Calculations on Cs3K2P3Th (space group C2/m) with r2SCAN yield a magnetization M of 0.00 Bohr magnetons per atom.
With PBEsol, we obtain for Te4V3 (space group C2/m) a magnetization M of 0.00 Bohr magnetons per atom.
Calculations on Fe2MnSi (space group P4/mmm) with r2SCAN yield a magnetization M of 1.80 Bohr magnetons per atom. In experiments on Fe2MnSi (Fm-3m), the saturation moment per atom is 0.4625 μB (2 K, spontaneous magnetization).
Calculations on AlF7Zr (space group Cmme) with r2SCAN yield a magnetization M of 0.00 Bohr magnetons per atom.
With r2SCAN, we obtain for AuCaZn (space group Pnma) a magnetization M of 0.00 Bohr magnetons per atom.
With HSE06, we obtain for HgS4SiTl2 (space group I-42m) a magnetization M of 0.00 Bohr magnetons per atom.
With r2SCAN, we obtain for calcium disilicide (CaSi2) (space group Cmmm) a magnetization M of 0.00 Bohr magnetons per atom.
With r2SCAN, we obtain for rock salt neodymium monophosphide (remark: 4f moments left out) a magnetization M of 0.00 Bohr magnetons per atom.